Calculations on Ga4PAs3 (Amm2) with GW (G0W0 from PBE) yield a calculated minimum direct band gap of 1.528 eV. Experimentally, Ga4PAs3 (alloy, F-43m) has a band gap of 1.72 eV (film, photoluminescence).
With HSE06@PBE, we obtain for hexagonal C3GeSi2 (No. 186) (at the lattice parameters of SnSi2C3) a calculated minimum direct band gap of 4.018 eV.
With WC, we obtain for anatase O2Ti a calculated minimum direct band gap of 2.426 eV. When it is measured, the smallest direct gap is 3.5 eV (anatase).
With HSE06@PBE, we obtain for orthorhombic Se2Si (No. 72) ((100) biaxial strain, ε∥ = +1%, ε⊥ = 0) a calculated minimum direct band gap of 2.926 eV.
Calculations on rhombohedral AlBiFe2O6 (No. 146) with HSE yield a calculated minimum direct band gap of 2.683 eV and a maximum site-projected spin moment of 4.131 Bohr magnetons.
With HSE, we obtain for monoclinic HfS4Sn (No. 10) a calculated minimum direct band gap of 1.363 eV.
With GGA-PBEsol, we obtain for HfZr2TiO8 (Pm) (+3% biaxial strain in the (001) plane, other dimensions held) a calculated minimum direct band gap of 3.232 eV.
Calculations on tetragonal Cd3MgO6Sn2 (No. 99) with r²SCAN (remark: doubtful: the gap is so narrow that the bands may be crossed or inverted) yield a calculated minimum direct band gap of 0.779 eV.
With optB88-vdW, we obtain for ScAsSe2Te (R3m) a calculated minimum direct band gap of 0.826 eV.
Calculations on monoclinic Be3O3SeZn (No. 6) (uniaxial strain ∥ [100]: +1.5%) with HSE06@PBE yield a calculated minimum direct band gap of 1.202 eV.
Calculations on tetragonal O3PbSn (No. 99) with HSEsol yield a calculated minimum direct band gap of 3.526 eV. As measured, O3PbSn (Fd-3m) has a band gap of 2.8 eV (powder, UV-vis diffuse reflectance).
Calculations on orthorhombic ordered Ga0.6Al0.4Sb (No. 44) with HSE06@PBE yield a calculated minimum direct band gap of 1.185 eV. When Ga0.6Al0.4Sb (alloy, F-43m) is measured, the band gap is 1.16 eV (300 K, cast ingot, p-type 8.6e17 to 2.8e18 cm-3, optical).
With GGA-PBEsol, we obtain for cubic CdO4Sc2 (No. 227) a calculated minimum direct band gap of 2.647 eV.
With PBEsol+SOC, we obtain for rhombohedral ordered Sn0.5Ge0.5Se (No. 166) (remark: doubtful: the gap is so narrow that the bands may be crossed or inverted) a calculated minimum direct band gap of 0.152 eV.
With HSE06+D3(BJ), we obtain for a sheet of In5GaTe2Se4 (+3% biaxial strain in its plane) a calculated minimum direct band gap of 1.832 eV.
With HSE, we obtain for Sr3HfTi2O9 (P4/mmm) (-0.8% biaxial strain in the (110) plane) a calculated minimum direct band gap of 3.626 eV.